DFT results

Q: What does PBE give for ordered ScTe0.5Se0.5 in R-3m, no. 166 (lattice fixed to that of Bi2TeSe) (remark: doubtful)?
A: The mean magnitude of the group velocity on the Fermi surface is 2.314 10⁵ m/s.

Q: What does PBEsol give for ordered Si3.5Ge1.5C2 in Imm2, no. 44?
A: The density of states within about 0.4 eV of the Fermi energy is 0.166 states/eV per atom.

Task: estimate the HSE06 result for a 2D form of ordered Cd0.5Zn0.5Cl2 (both in-plane lattice constants changed by +2%).
Answer: conduction band minimum below the vacuum level 3.53 eV

Q: What does LAK give for hcp Zn in P63/mmc, no. 194?
A: The density of states within about 0.2 eV of the Fermi energy is 0.212 states/eV per atom.

Q: What does r2SCAN give for a 2D form of Sn6MgZnO8 (both in-plane lattice constants changed by +1%)?
A: The directionally averaged hole effective mass (harmonic mean) is 5.333 m_0, the energy relative to the unstrained structure is 1.752 meV atom⁻¹ and the average in-plane stress (tensile positive) is 0.885 N/m.

Q: What does PBE+D3(BJ) give for NbWMo2S8 in Pmm2, no. 25 (under uniaxial strain of -2% in the [100] direction) (remark: doubtful)?
A: The density of states within about 0.4 eV of the Fermi energy is 0.232 states/eV per atom.

Q: What does PBEsol give for ZrAgZnC2 in I-4m2, no. 119?
A: The formation enthalpy is 0.58 eV per atom.

Q: What does HSE03 give for Cu2GaAlO4 in P2/m, no. 10?
A: The calculated E_gap is 2.72 eV.
Measurements on CuAl0.5Ga0.5O2 (alloy, R-3m) find a band gap of 2.84 eV (optical absorption).

Q: What does PBEsol give for Rb6AuCuO2 in P-6m2, no. 187?
A: The average volume per atom is 33.3 A^3/atom.

Q: What does PBEsol give for GeSi2N4 in Pm, no. 6?
A: The calculated E_gap is 3.47 eV.

Task: estimate the HSE06@PBE result for LaLuAl2O6 in Imm2, no. 44.
Answer: calculated E_gap 6.54 eV

Task: estimate the LDA result for TiPt3SSe7 in Pm, no. 6 (at 4 GPa) (remark: doubtful).
Answer: density of states within about 0.4 eV of the Fermi energy 0.272 states/eV per atom